Computed values

Task: estimate the HSE06+D3 result for In2Sb4Se9 (#165).
Answer: theoretical minimum vertical gap between the valence and conduction bands 0.22 eV, ρ 5.93 g/cc and energy relative to competing phases 128 meV atom⁻¹

Experimentally, Bi2O3 (P-421c) has a band gap of 2.58 eV (β, tetragonal).
Q: What does r²SCAN+rVV10 give for Bi2O3 (P-421c)?
A: The theoretical minimum vertical gap between the valence and conduction bands is 1.96 eV.

Task: estimate the HSE06 result for Ca2Bi2O2Se3 (#12).
Answer: theoretical minimum vertical gap between the valence and conduction bands 1.54 eV

Measurements on SnS2 (P-3m1) find a smallest direct gap of 2.88 eV (optical measurement), a band gap of 2.1 eV (berndtite) and a density of 4.49 g/cm³.
Task: estimate the HSE06+D3 result for 2H-SnS2 (P-3m1).
Answer: theoretical minimum vertical gap between the valence and conduction bands 2.84 eV, theoretical E_g (with SOC) 2.19 eV, ρ 4.64 g/cc and energy relative to competing phases -81 meV atom⁻¹

When Zn2SiO4 (willemite, R-3) is measured, the band gap is 5.4 eV.
Task: estimate the r²SCAN+rVV10 result for Zn2SiO4-III (Pnma).
Answer: theoretical minimum vertical gap between the valence and conduction bands 3.34 eV

Task: estimate the HSE06+D3 result for InSiTe3 (#162).
Answer: theoretical minimum vertical gap between the valence and conduction bands 1.25 eV, ρ 6.01 g/cc and energy relative to competing phases -61 meV atom⁻¹

In the lab, Cu2CdSiS4 (orthorhombic, Pmn21) shows a band gap of 2.45 eV.
Task: estimate the HSE06 result for Cu2CdSiS4 (#121).
Answer: theoretical minimum vertical gap between the valence and conduction bands 2.37 eV

Task: estimate the HSE06 result for scheelite hafnium germanate.
Answer: theoretical minimum vertical gap between the valence and conduction bands 6.40 eV and theoretical E_g (with SOC) 6.24 eV

Task: estimate the HSE06 result for TiSnO4 (#65).
Answer: theoretical minimum vertical gap between the valence and conduction bands 3.40 eV and theoretical E_g (with SOC) 3.40 eV

Q: What does HSE06 give for NaBiTe2 (I41/amd)?
A: The theoretical minimum vertical gap between the valence and conduction bands is 0.80 eV.

Task: estimate the HSE06 result for Ga2GeSe (I-42d).
Answer: theoretical minimum vertical gap between the valence and conduction bands 1.10 eV, ρ 5.03 g/cc and energy relative to competing phases -1 meV atom⁻¹

In experiments on Sr2Ta2O7 (Cmcm), the band gap is 4.6 eV (powder).
Q: What does HSE06 give for Sr2Ta2O7 (Cmcm)?
A: The theoretical minimum vertical gap between the valence and conduction bands is 4.50 eV, the ρ is 6.99 g/cc and the energy relative to competing phases is -21 meV atom⁻¹.

Task: estimate the r2SCAN result for Rb2CdSnO4 (#82).
Answer: theoretical minimum vertical gap between the valence and conduction bands 2.23 eV

Q: What does HSE06 give for orthorhombic rubidium fluoroborate?
A: The theoretical minimum vertical gap between the valence and conduction bands is 10.02 eV, the theoretical E_g (with SOC) is 10.00 eV, the ρ is 2.96 g/cc and the energy relative to competing phases is -295 meV atom⁻¹.

Q: What does HSE06 give for ordered ZnTe0.5S0.5 (#8)?
A: The theoretical minimum vertical gap between the valence and conduction bands is 2.04 eV, the ρ is 4.99 g/cc and the energy relative to competing phases is 49 meV atom⁻¹.

Q: What does r2SCAN give for SrSn3S4 (#6)?
A: The theoretical minimum vertical gap between the valence and conduction bands is 0.98 eV.